Computed values

| crystal | symmetry | system | functional | remark | result | experiment |
|---|---|---|---|---|---|---|
| ordered GaP0.25As0.25Sb0.5 | Amm2 | neutral phosphorus interstitial (P_{i}), cell size N_atoms = 32 | optPBE-vdW | doubtful: the moment doesn't fit the electron count, so bands are partly filled on this k-mesh | net spin moment of the cell 0.683 μB; largest spin moment on one atom 0.136 μB | - |
| α-nickel molybdate | - | - | DD-RSH-CAM | - | calculated widest gap near the Fermi level 4.855 eV; calculated gap between filled and empty levels 4.855 eV; largest spin moment on one atom 1.814 μB | band gap 2.35 eV (monoclinic alpha-NiMoO4, powder, UV-Vis absorption), ordered moment 1.62 μB (for Ni, 1.5 K, neutron powder diffraction) |
| hafnium triselenide (HfSe3) | P21/m | - | DD-PBE0 | - | calculated widest gap near the Fermi level 0.783 eV; calculated gap between filled and empty levels 0.783 eV | band gap 1.02 eV |
| ε-Al8Fe5 | - | - | r2SCAN+rVV10 | - | density of states within about 0.4 eV of the Fermi level 0.347 states/eV per atom; spin polarisation near the Fermi level -32.46 %; largest spin moment on one atom 2.181 μB | - |
| OsYRa2O6 | Fm-3m | substitutional barium on the radium site (Ba_{Ra}), 1 of 8 replaced | r2SCAN+D3(BJ)-ATM | not the ground state | net spin moment of the cell 12 μB; largest spin moment on one atom 1.604 μB | - |
| ZnLiNaO2 (100) | C2/m | d_slab = 21.1 Å | r2SCAN+D3(BJ) | - | surface energy 0.77 J/m2 | - |
| Na3Ba3PBi2 | P31m | neutral sodium vacancy (V_{Na}), 27-atom cell, μi = μi(pure element) | DFT-HSE06 | doubtful: it includes the strain energy of another functional's geometry | defect formation energy 1.51 eV | - |
| NbZr3C2N2 | P-6m2 | substitutional tungsten on the niobium site (W_{Nb}), 1 of 4 replaced | DFT-HSE06 | - | substitution energy 1.17 eV | - |
| TlMnSbI6 | P312 | neutral Li interstitial, 27-atom cell | SCAN0 | - | calculated widest gap near the Fermi level 2.502 eV; net spin moment of the cell 16 μB; largest spin moment on one atom 4.586 μB | - |
| Co2PtAl4 | C2/m | - | DFT-r2SCAN | - | mean distance from Co to its 11 nearest neighbours 2.578 Å | - |
| L21 AlNi2V | - | substitutional tin on the aluminum site (Sn_{Al}), 1 of 8 replaced | MACE-MPA-0 (machine-learned potential) | - | substitution energy 1.06 eV | - |
| Au3BaGe | - | (100)-cut slab, roughly 12 angstroms thick, using the ordered phase's crystallographic axes, outermost gold atoms replaced by silver | DFT-HSE06 | - | calculated band gap 0.00 eV | - |
| AgLaCaSe3 | P21/m | - | optB88-vdW | - | calculated widest gap near the Fermi level 0.904 eV; calculated gap between filled and empty levels 0.904 eV | - |
| Al3Sc9O2 | P-3m1 | substitutional cobalt on the aluminum site (Co_{Al}) (site 1 of 2), 16.7% Co-doped | DFT-PBEsol | doubtful | largest spin moment on one atom 0.607 μB | - |
| RbLiCl2 | P4/nmm | neutral Li interstitial, 32-atom cell | DFT-r2SCAN | - | largest shift of a host atom 0.403 Å | - |
| Ga4InBP6 | P1 | substitutional lead on the gallium site (Pb_{Ga}) (site 1 of 4), 1 of 8 replaced | DFT-PBEsol | - | substitution energy 1.96 eV | - |
| WPd9Zn2 | P4/mmm | Ni substituting for Pd (site 2 of 4), 1 in 36 | DFT-PBEsol | - | density of states within about 0.4 eV of the Fermi level 0.714 states/eV per atom; spin polarisation near the Fermi level -5.66 %; largest spin moment on one atom 0.541 μB | - |
| Sc4Ru2PdGa | R-3m | - | vdW-DF3-opt1 | - | density of states within about 0.2 eV of the Fermi level 0.489 states/eV per atom | - |
| Zn2HgTe3 | Cm | neutral tellurium vacancy (V_{Te}) (site 4 of 6), cell size N_atoms = 36 | DFT-PBEsol | - | calculated widest gap near the Fermi level 0.838 eV; calculated gap between filled and empty levels 0.838 eV | - |
| ReMo2WSe8 | Pm | nanosheet, 3 ML | rev-vdW-DF2 | - | work function 3.95 eV | - |
| ordered In0.5Al0.5P0.125As0.875 | R3m | neutral indium vacancy (V_{In}) (site 1 of 4), cell size N_atoms = 48 | DFT-HSE06 | doubtful: a hybrid seldom loses a moment, so this one has probably kept a false state from its start | calculated gap between filled and empty levels 0.000 eV; net spin moment of the cell 0.000 μB; largest spin moment on one atom 0.426 μB | - |
| MgCd3SeTe3 | R3m | neutral Te vacancy (site 3 of 3), 32-atom cell, from the pure elements | DFT-PBEsol | - | defect formation energy 2.61 eV | - |
| ordered W0.5Mo0.5Te2 | Cmm2 | - | rVV10 | without LO-TO splitting | top optical phonon 262 cm-1 | - |
| Al5GaN3As3 | P1 | neutral aluminum vacancy (V_{Al}) (next to 5 As), 24-atom cell, μi = μi(pure element) | DFT-r2SCAN | - | defect formation energy 0.52 eV | - |
| ordered In0.2Ga0.8As0.6Sb0.4 (11-20) | R3m | d_slab = 8.4 Å | DFT-HSE06 | - | calculated band gap 1.43 eV | - |
| ordered Sn0.2Ge0.8S0.2Se0.8 | Cm | neutral selenium interstitial (Se_{i}), cell size N_atoms = 30 | DFT-HSE06 | - | calculated widest gap near the Fermi level 0.364 eV; calculated gap between filled and empty levels 0.364 eV | - |
| ordered In0.8Ga0.2As0.2Sb0.8 | Imm2 | - | DFT-PBEsol | - | lowest optical phonon at the zone centre (negative if imaginary) 32.67 cm⁻¹ | - |
| GaZn3Sr | I4mm | substitutional aluminum on the gallium site (Al_{Ga}), 1 of 5 replaced | DFT-HSE06 | - | density of states within about 0.4 eV of the Fermi level 0.388 states/eV per atom | - |
| AlB2-type yttrium disilicide (10-11) | - | d_slab = 7.8 Å | DFT-r2SCAN | - | work function 4.07 eV | YSi2 (phase not stated): work function 3 eV |
| Ga2AuKTe4 | I-4 | - | PET-OMat-S (machine-learned potential) | doubtful: it relaxed to a cell whose proportions differ from the given one's by over 8% | volume 34.9 Å³/atom | - |
| Ga3AlP2Sb2 | P3m1 | - | DFT-r2SCAN | - | lattice constant a 4.091 Å; lattice constant c 13.55 Å | - |
| CuZrGe | I4/mmm | - | DFT-PBEsol | - | density of states within about 0.4 eV of the Fermi level 0.359 states/eV per atom; shear modulus (Hill average) 87.84 GPa; Young's modulus (Hill average) 219.4 GPa; elastic constant C11 244.2 GPa; elastic constant C12 114.2 GPa; elastic constant C13 76.61 GPa | - |